First-principles data

AlMo3 (Pm-3n, No. 223), Cr3Si-type structure by DFT-r2SCAN -> a 4.946 angstrom [measured: a = 4.95 Å (A15)]
layered hexagonal (held flat) Al0.75Sc0.25N with C on 4.17% of the anion sites and O on 4.17% of the anion sites, stress-free, one quasi-random Al36Sc12C2N44O2 cell by r2SCAN+rVV10 (remark: not checked against measurements) -> lattice constant a 3.385 angstrom, unit-cell parameter c 4.299 angstrom
zinc blende AlN with Be on 25% of the cation sites and Ti on 25% of the cation sites, stress-free, one quasi-random Al24Be12Ti12N48 cell by r2SCAN+rVV10 (remark: not checked against measurements) -> lattice constant a 4.339 angstrom
GaN with dual cation substitution by Ca (16.7%) and Hf (16.7%) in the layered-hexagonal (h-BN-type) phase, layers held planar, clamped to the wurtzite phase's (0001) plane at +2% biaxial strain, one quasi-random Ga32Ca8Hf8N48 cell by r2SCAN+rVV10 (remark: not checked against measurements) -> lattice constant a 3.415 angstrom, unit-cell parameter c 4.819 angstrom
BaTiO3 (perovskite, 8 f.u.) with In-for-Ti substitution (×1) and interstitial H (×1), lowest arrangement found, stress-free, space group P1, pseudocubic axes a ≤ b ≤ c by DFT (LDA) (remark: not checked against measurements) -> a 3.958 angstrom, lattice constant b 3.995 angstrom, c-axis length 4.024 angstrom, cell volume per formula unit 63.62 Å^3, mean octahedron–anion–octahedron bond angle 173.4 deg, maximum deviation of the cell angles from 90° 0.4 deg
rs-AlN with 12.5 cation% Zn and 12.5 cation% Ge, stress-free, one quasi-random Al36Zn6Ge6N48 cell by DFT-PBEsol (remark: not checked against measurements) -> lattice constant a 4.098 angstrom
zinc blende GaN with As on 2.08% of the anion sites, stress-free, Ga48N47As cell by DFT-r2SCAN (remark: not checked against measurements) -> lattice constant a 4.522 angstrom
rs-Al0.75Sc0.25N with 2.08 cation% Zn and 2.08 cation% Hf, stress-free, one quasi-random Al34Sc12HfZnN48 cell by DFT-PBEsol (remark: not checked against measurements) -> lattice constant a 4.191 angstrom
AlN:Y (33.3 cat%), layered hexagonal structure with the layers fixed flat, clamped to the wurtzite phase's (0001) plane at +3% biaxial strain, one quasi-random Al32Y16N48 cell by DFT (LDA) (remark: not checked against measurements) -> lattice constant a 3.424 angstrom, unit-cell parameter c 4.584 angstrom
AlN with dual cation substitution by Sr (8.33%) and Si (8.33%) in the layered-hexagonal (h-BN-type) phase, layers held planar, stress-free, one quasi-random Al40Sr4Si4N48 cell by r2SCAN+rVV10 (remark: not checked against measurements) -> lattice constant a 3.362 angstrom, unit-cell parameter c 4.252 angstrom
rock-salt phase of Zn0.67Mg0.33O containing 8.33 at.% Na (cation basis) with a compensating O-site vacancy fraction of 4.17%, stress-free, one quasi-random Zn28Mg16Na4O46 cell by DFT-PBEsol (remark: not checked against measurements) -> lattice constant a 4.275 angstrom
sphalerite-type ZnO with Ga occupying 4.17% of the cation sublattice and compensating vacancies occupying 2.08% of it, stress-free, one quasi-random Zn45Ga2O48 cell by DFT-PBEsol -> lattice constant a 4.546 angstrom
Ag-doped polar orthorhombic Hf0.5Zr0.5O2 (Pca2₁) with Ag on 6.25% of cation sites and charge-compensating vacancies on 4.69% of O sites, stress-free, one quasi-random Hf15Zr15Ag2O61 cell by r2SCAN+rVV10 (remark: not checked against measurements) -> lattice constant a 5.230 angstrom, b 5.048 angstrom, unit-cell parameter c 5.101 angstrom
layered hexagonal (held flat) AlN with Mg on 25% of the cation sites and Sn on 25% of the cation sites, stress-free, one quasi-random Al24Mg12Sn12N48 cell by DFT-r2SCAN (remark: not checked against measurements) -> lattice constant a 3.464 angstrom, unit-cell parameter c 4.398 angstrom
polar orthorhombic (Pca21) Hf0.5Zr0.5O2 with Al on 3.12% of the cation sites and H on 1.56% of the anion sites, stress-free, one quasi-random Zr16Hf15AlO63H cell by r2SCAN+rVV10 (remark: not checked against measurements) -> lattice constant a 5.249 angstrom, b 5.025 angstrom, unit-cell parameter c 5.045 angstrom
Ni3Si (Pm-3m, No. 221), L12 structure by RPBE -> a 3.533 angstrom [measured: a = 3.506 Å]